delta-Al3Ni2 (P-3m1), Co substituting for Ni, 1 in 18 | LDA (remark: doubtful: it includes the strain energy of another functional's geometry) | ΔE$_{sub}$ 0.22 eV
FeCoPt (P-6m2), (11-20) surface, 6.1 Å film | AM05 (remark: doubtful: it includes the strain energy of another functional's geometry) | specific surface energy 2.43 J/m^2
tetragonal Sn$_{4}$CdSe$_{5}$ (I4/mmm) | PET-OMat-S (machine-learned potential) | formation energy from the elements -0.44 eV per atom
rocksalt chromium nitride (Fm-3m), Au$_{Cr}$ center, substituted fraction x = 1/16 | r2SCAN+rVV10 (remark: not the ground state) | electronic DOS in a window of about ±0.4 eV centered on the Fermi energy 0.414 states/eV per atom | spin polarisation near the Fermi level 67.63 % | net spin magnetic moment per cell 43.87 Bohr magnetons | maximum local spin moment 2.671 Bohr magnetons
rhombohedral Ge$_{4}$C (R-3m) | HSE06 | electronic DOS in a window of about ±0.2 eV centered on the Fermi energy 0.049 states/eV per atom
Ru2Rh2Co3 (R3m), (11-20) surface, 6.5 Å film | r²SCAN (remark: doubtful) | electronic DOS in a window of about ±0.2 eV centered on the Fermi energy 0.995 states/eV per atom | spin polarisation near the Fermi level -33.54 % | maximum local spin moment 2.200 Bohr magnetons
tetragonal CuRbO (I4/mmm) | r²SCAN | lattice parameter a 9.476 Å | length of lattice vector c 5.822 Å [experimental value: a = 9.541, c = 5.812 Å (diffraction)]
V4AgGaC2 (P-6m2), (11-20) surface, 4.3 Å film | GGA-PBEsol | electronic DOS in a window of about ±0.2 eV centered on the Fermi energy 0.599 states/eV per atom
LuF3 (Pm-3m), neutral H interstitial, 32-atom cell | GGA-PBEsol | net spin magnetic moment per cell 1 Bohr magnetons | maximum local spin moment 0.895 Bohr magnetons
tetragonal InCuMg$_{2}$S$_{4}$ (I-42m), Cl$_{S}$ center, substituted fraction x = 1/16 | MS1 (remark: doubtful: it includes the strain energy of another functional's geometry) | ΔE$_{sub}$ 0.85 eV
orthorhombic lithium sulfate (Li$_{2}$SO$_{4}$) (Cmcm), neutral Vac$_{O}$ center (2-fold site), supercell size: 42 atoms | r2SCAN+rVV10 | calculated largest gap near E$_{F}$ 6.319 eV | calculated HOMO-LUMO energy gap ΔE$_{HL}$ 6.319 eV
trigonal ordered GaP$_{0.5}$Sb$_{0.5}$ (P3m1), (11-20) face, 4.1-Å-thick slab | r²SCAN | ⟨d$_{NN}$⟩ 2.403 Å | film thickness measured between the outermost atomic centers 2.939 Å | closest atom–atom distance 2.282 Å
trigonal PbCoIrO$_{6}$ (P312), neutral Co$_{i}$ center, supercell size: 27 atoms | r²SCAN | greatest distance moved by any host atom 0.339 Å
Nb6CN5 (P-6m2), Bi substituting for Nb (site 1 of 3), 1 in 24 | r2SCAN+SOC | ΔE$_{sub}$ 6.98 eV
Hf2CuGe2 (C2/m) | GGA-PBEsol | formation energy from the elements -0.62 eV per atom
Cu2ZnSnS4 (I-42m), Pd substituting for Sn, 1 in 4 | HSE06 (remark: doubtful: it includes the strain energy of another functional's geometry) | ΔE$_{sub}$ 2.66 eV